First-principles data

[PET-OMat-S (machine-learned potential)] OsFe2NiB4 [Pm]: shear modulus (Hill average) = 110.9 GPa, Young's modulus (Hill average) = 290.6 GPa, highest zone-centre vibration of the computed cell = 730.0 cm⁻¹, energy of mixing from OsFe3B4 and OsNi3B4 in the Pm structure = -8.170 meV/atom
[MACE-MPA-0 (machine-learned potential)] ordered Cd₀.₂₅Hg₀.₂₅Zn₀.₅S [R3m]: shear modulus (Hill average) = 21.54 GPa, Young's modulus (Hill average) = 57.37 GPa, elastic constant C11 = 88.89 GPa, elastic constant C12 = 39.94 GPa, elastic constant C13 = 36.36 GPa, elastic constant C33 = 110.5 GPa
[MACE-MPA-0 (machine-learned potential)] Ni₂CuZn₃ [P4/mmm]: shear modulus (Hill average) = 48.35 GPa, Young's modulus (Hill average) = 129.3 GPa, elastic constant C11 = 191.4 GPa, elastic constant C12 = 75.69 GPa, elastic constant C13 = 126.1 GPa, elastic constant C33 = 153.9 GPa
[PET-OMAD-S (machine-learned potential)] ZrHfCN [I4̄m2]: shear modulus (Hill average) = 161.2 GPa, Young's modulus (Hill average) = 393.9 GPa, highest zone-centre vibration of the computed cell = 616.3 cm⁻¹, energy of mixing from ZrHfN2 and ZrHfC2 in the P4/mmm structure = -76.94 meV/atom
[PET-OMAD-S (machine-learned potential)] Ca2CdGe [Fmmm]: shear modulus (Hill average) = 25.99 GPa, Young's modulus (Hill average) = 64.60 GPa, Poisson's ratio (Hill average) = 0.243
[PET-OMat-S (machine-learned potential)] Fe2SbAsS2 [P21]: shear modulus (Hill average) = 95.54 GPa, Young's modulus (Hill average) = 237.2 GPa, highest zone-centre vibration of the computed cell = 453.8 cm⁻¹, energy of mixing from FeSbS and FeAsS in the P21/c structure = 23.10 meV/atom, Poisson's ratio (Hill average) = 0.241, longitudinal speed of sound in a polycrystal = 6.509 km/s
[PBE] tetragonal TlInTe₂: shear modulus (Hill average) = 10.64 GPa, Young's modulus (Hill average) = 26.97 GPa, elastic constant C11 = 28.43 GPa, elastic constant C12 = 13.86 GPa, elastic constant C13 = 10.61 GPa, elastic constant C33 = 50.22 GPa
[PET-OMat-S (machine-learned potential)] ordered GaP₀.₂As₀.₄Sb₀.₄ [R3m]: shear modulus (Hill average) = 33.28 GPa, Young's modulus (Hill average) = 82.78 GPa, elastic constant C11 = 102.1 GPa, elastic constant C12 = 31.47 GPa, elastic constant C13 = 25.97 GPa, elastic constant C33 = 113.4 GPa
[PET-OMat-S (machine-learned potential)] ordered Hf₂.₅Ti₀.₅CrN₄ [I4/mmm]: shear modulus (Hill average) = 133.1 GPa, Young's modulus (Hill average) = 338.7 GPa, highest zone-centre vibration of the computed cell = 639.4 cm⁻¹, energy of mixing from Ti3CrN4 and Hf3CrN4 in the P4/mmm structure = 4.224 meV/atom, Poisson's ratio (Hill average) = 0.273, longitudinal speed of sound in a polycrystal = 6.219 km/s
[MACE-MPA-0 (machine-learned potential)] Fe₂AsI [P6̄m2]: shear modulus (Hill average) = 21.23 GPa, Young's modulus (Hill average) = 55.58 GPa, elastic constant C11 = 86.76 GPa, elastic constant C12 = 37.94 GPa, elastic constant C13 = 23.70 GPa, elastic constant C33 = 92.57 GPa
[MACE-MPA-0 (machine-learned potential)] Al3InGaP3As2 [Pm]: shear modulus (Hill average) = 37.26 GPa, Young's modulus (Hill average) = 97.12 GPa, highest zone-centre vibration of the computed cell = 428.6 cm⁻¹, energy of mixing from In4GaP3As2 and Al4GaP3As2 in the R3m structure = 10.57 meV/atom, Poisson's ratio (Hill average) = 0.303, Vickers hardness (empirical estimate) = 5.627 GPa
[PBE] In5PAs2Sb2 [R3m]: shear modulus (Hill average) = 16.27 GPa, Young's modulus (Hill average) = 43.45 GPa, elastic constant C11 = 65.05 GPa, elastic constant C12 = 41.23 GPa, elastic constant C13 = 24.51 GPa, elastic constant C33 = 86.09 GPa
[SevenNet-l3i5 (machine-learned potential)] PdPtTe4 [C2/m]: shear modulus (Hill average) = 17.75 GPa, Young's modulus (Hill average) = 47.15 GPa, highest zone-centre vibration of the computed cell = 160.8 cm⁻¹, Poisson's ratio (Hill average) = 0.328, longitudinal speed of sound in a polycrystal = 2.821 km/s, transverse speed of sound in a polycrystal = 1.426 km/s
[MACE-MPA-0+D3(BJ) (machine-learned potential)] Sn4S3Se5 [Cm]: shear modulus (Hill average) = 19.03 GPa, Young's modulus (Hill average) = 47.34 GPa, Poisson's ratio (Hill average) = 0.244
[PET-OMAD-S (machine-learned potential)] ordered Ta₀.₅Nb₀.₅As₀.₅P₀.₅ [Imm2]: shear modulus (Hill average) = 92.45 GPa, Young's modulus (Hill average) = 236.2 GPa
[MACE-MPA-0+D3(BJ) (machine-learned potential)] Hf2TiSnO8 [P2]: shear modulus (Hill average) = 46.25 GPa, Young's modulus (Hill average) = 127.2 GPa, highest zone-centre vibration of the computed cell = 762.6 cm⁻¹, energy of mixing from HfTiO4 and HfSnO4 in the P2/c structure = 14.21 meV/atom, Poisson's ratio (Hill average) = 0.375, longitudinal speed of sound in a polycrystal = 5.857 km/s
[r2SCAN+rVV10] Al2NP [R3m]: shear modulus (Hill average) = 66.09 GPa, Young's modulus (Hill average) = 168.2 GPa, elastic constant C11 = 213.8 GPa, elastic constant C12 = 70.98 GPa, elastic constant C13 = 62.13 GPa
[PBEsol] Cs₃Rb₃Cl₃IBr₂ [Cmm2]: shear modulus (Hill average) = 8.60 GPa, Young's modulus (Hill average) = 22.02 GPa, highest zone-centre vibration of the computed cell = 119.5 cm⁻¹, energy of mixing from CsRbClBr and CsRbClI in the P4mm structure = 4.651 meV/atom
[PET-MAD-S 1.6 (machine-learned potential)] ordered Cd₀.₂Zn₀.₈S₀.₆Te₀.₄ [R3m]: shear modulus (Hill average) = 25.57 GPa, Young's modulus (Hill average) = 66.91 GPa, elastic constant C11 = 93.13 GPa, elastic constant C12 = 42.20 GPa, elastic constant C13 = 35.32 GPa, elastic constant C33 = 113.2 GPa
[rigid-ion Morse (force field)] ordered Mg₀.₅Zn₀.₅SnO₃ [R3]: shear modulus (Hill average) = 64.34 GPa, Young's modulus (Hill average) = 168.8 GPa, elastic constant C11 = 288.2 GPa, elastic constant C12 = 115.1 GPa, elastic constant C13 = 81.43 GPa, elastic constant C33 = 228.0 GPa
[PET-OMat-S (machine-learned potential)] CoNi₂Cu₂ [I4/mmm]: shear modulus (Hill average) = 69.69 GPa, Young's modulus (Hill average) = 184.8 GPa, elastic constant C11 = 306.1 GPa, elastic constant C12 = 84.82 GPa, elastic constant C13 = 147.3 GPa, elastic constant C33 = 223.0 GPa
[PET-OMat-S (machine-learned potential)] W₄Ta₃Mo [Pm]: shear modulus (Hill average) = 92.79 GPa, Young's modulus (Hill average) = 246.5 GPa, highest zone-centre vibration of the computed cell = 233.3 cm⁻¹, energy of mixing from WMo and WTa in the Ama2 structure = -5.713 meV/atom, Poisson's ratio (Hill average) = 0.328, longitudinal speed of sound in a polycrystal = 4.673 km/s
[PBEsol] Mg₄AsBr₃Cl₂ [P6̄2m]: shear modulus (Hill average) = 10.84 GPa, Young's modulus (Hill average) = 29.25 GPa, elastic constant C11 = 44.17 GPa, elastic constant C12 = 36.46 GPa, elastic constant C13 = 12.16 GPa, elastic constant C33 = 80.53 GPa
[PBEsol] B1 NaF: shear modulus (Hill average) = 32.26 GPa, Young's modulus (Hill average) = 79.66 GPa, elastic constant C11 = 105.9 GPa, elastic constant C12 = 22.09 GPa, elastic constant C44 = 27.06 GPa, Poisson's ratio (Hill average) = 0.235; vs lab value: shear modulus = 31.4 GPa (298 K, ultrasonic pulse superposition), Young's modulus = 77 GPa (cubic, polycrystal, 293 K), C11 = 96.8 GPa (NaCl structure), C12 = 24.3 GPa (villiaumite, single crystal, 298 K), C44 = 27.94 GPa (300 K), Poisson's ratio = 0.24 (single crystal, 300 K, isotropic average of handbook single-crystal elastic constants)